First-principles data

Crystal, Space group, Functional, V/N [Å3/atom], experimental value
Th2GeAs, R-3m, r²SCAN, 28, -
1T-germanium ditelluride, -, r²SCAN+rVV10, 28, -
zirconium digermanide, Fddd, r²SCAN, 18, ZrGe2 (Cmcm): volume = 17.78 Å³/atom (diffraction)
CoEr2SbI2, P3m1, r²SCAN+rVV10, 29, -